Simulation summary

L10 FeNi in P4/mmm, No. 123; DFT-LDA; magnetic moment per atom: 1.47 μ_B/atom [measured: FeNi (alloy, Fm-3m): saturation moment per atom = 1.64 μB (magnetic induction)]
Bi2TiAlO6 in Fm-3m; PW91 (remark: doubtful); density of states N(E) averaged over approximately EF ± 0.2 eV: 0.348 states/eV per atom
SnTi4C3Ge2 in P3m1, No. 156; DFT (PBE); density of states N(E) averaged over approximately EF ± 0.2 eV: 0.537 states/eV per atom
A15 V3Ga in Pm-3n; MACE-MPA-0 (machine-learned potential); formation energy: -0.19 eV atom⁻¹
SnAsSe3, nanosheet, +4.8% uniaxial strain in its plane, at right angles to a shortest lattice vector, other dimensions held; SevenNet-l3i5 (machine-learned potential); strain energy Es: 5.698 meV atom⁻¹; uniaxial stress (tension positive): 0.852 N/m
WHfTe4, nanosheet; HSE06 hybrid DFT (remark: doubtful: the step to a band edge, which was taken from another method's bands, may not hold here); E_vac − E_CBM: 5.35 eV
hcp Zn in P6_3/mmc, No. 194, -2% uniaxial strain along [0001]; PBE+D3(BJ); average volume per atom: 14.2 A^3/atom [measured: unstrained Zn (P63/mmc): volume = 15.21 Å³/atom (diffraction)]
MgCdZn2O4 in Pm, No. 6; MACE-MPA-0+D3(BJ) (machine-learned potential); formation energy: -1.77 eV atom⁻¹